Cd2SeS (P3m1), (3,3) superlattice
functional: PET-MAD-S 1.6+D3(BJ) (machine-learned potential)
lattice thermal conductivity across the c axis at 300 K: 4.682 W/(m K)

Bi2O2Se (I4/mmm), under uniaxial strain of +1% in the [001] direction
functional: DFT-PBEsol
remark: doubtful
lattice thermal conductivity across the c axis at 300 K: 3.236 W/(m K)
experimental value: unstrained Bi2O2Se (I4/mmm): thermal conductivity = 1.74 W/(m K) (single crystal, in the basal plane, 300 K, frequency-domain thermoreflectance)

rhombohedral perovskite LaAlO3, under uniaxial strain of -1.2% in the [1-100] direction
functional: DFT-PBEsol
remark: doubtful: the cells may differ in a second way, such as a distortion that only some of them made, so their differences needn't come from the stated change
lattice thermal conductivity across the c axis at 300 K: 9.287 W/(m K)
lattice thermal conductivity along the c axis at 300 K: 8.789 W/(m K)
experimental value: unstrained LaAlO3 (R-3c): thermal conductivity = 9 W/(m K) (295 K), thermal conductivity = 0.32 W/(cm K) (single crystal, substrate at superconducting YBCO bolometer operating temperature)

Be2Cd4SeTe5 (P3m1)
functional: DFT-PBEsol
remark: doubtful
lattice thermal conductivity across the c axis at 300 K: 3.733 W/(m K)
mean electronic relative permittivity: 8.434
long-wavelength refractive index (mean over directions): 2.904

HfSnSe4 (P-3m1), (1,1) superlattice
functional: rVV10
lattice thermal conductivity across the c axis at 300 K: 6.862 W/(m K)

CdCN2 (R-3m)
functional: DFT-r2SCAN
lattice thermal conductivity across the c axis at 300 K: 6.248 W/(m K)

Li2Be2PSb (P4mm)
functional: DFT-r2SCAN
remark: doubtful: two programs disagree under PBEsol
lattice thermal conductivity across the c axis at 300 K: 4.285 W/(m K)

B3N2As (I-4m2), under uniaxial strain of +2.25% in the [110] direction
functional: DFT-r2SCAN
remark: doubtful: two programs disagree under PBEsol
lattice thermal conductivity across the c axis at 300 K: 84.64 W/(m K)

KZnP (P4/nmm)
functional: DFT-PBEsol
remark: doubtful: two programs disagree under PBEsol
lattice thermal conductivity across the c axis at 300 K: 5.360 W/(m K)
lattice thermal conductivity along the c axis at 300 K: 1.536 W/(m K)

ZnCdS2 (P-4m2)
functional: DFT-r2SCAN
lattice thermal conductivity across the c axis at 300 K: 14.92 W/(m K)
lattice thermal conductivity along the c axis at 300 K: 13.24 W/(m K)
mean lattice thermal conductivity at 300 K with a single isotope of each element: 15.35 W/(m K)

hexagonal LiO (P63/mmc), -1.5% uniaxial strain along [11-20]
functional: DFT-r2SCAN
lattice thermal conductivity across the c axis at 300 K: 8.667 W/(m K)

HfZrN2O (I4mm)
functional: DFT-PBEsol
remark: doubtful
lattice thermal conductivity across the c axis at 300 K: 26.46 W/(m K)
lattice thermal conductivity along the c axis at 300 K: 12.23 W/(m K)

Zn2SeS (P-4m2), (2,2) superlattice
functional: DFT-PBEsol
lattice thermal conductivity across the c axis at 300 K: 16.92 W/(m K)
lattice thermal conductivity along the c axis at 300 K: 14.25 W/(m K)
mean lattice thermal conductivity at 300 K with a single isotope of each element: 16.75 W/(m K)

Li2O (Fm-3m), +1.5% uniaxial strain along [111]
functional: DFT-PBEsol
remark: doubtful
lattice thermal conductivity across the c axis at 300 K: 19.80 W/(m K)
lattice thermal conductivity along the c axis at 300 K: 18.15 W/(m K)
mean lattice thermal conductivity at 300 K with a single isotope of each element: 19.82 W/(m K)

SnPbTe2 (R-3m)
functional: DFT-PBEsol
remark: doubtful
lattice thermal conductivity across the c axis at 300 K: 1.860 W/(m K)
experimental value: Pb0.5Sn0.5Te (alloy, Fm-3m): thermal conductivity = 0.77 W/(m K) (295 K, less the electrons' part)

MgCN2 (R-3m), under uniaxial strain of +1% in the [0001] direction
functional: DFT-r2SCAN
remark: doubtful: two programs disagree under PBEsol
lattice thermal conductivity across the c axis at 300 K: 25.05 W/(m K)
mean lattice thermal conductivity at 300 K with a single isotope of each element: 28.22 W/(m K)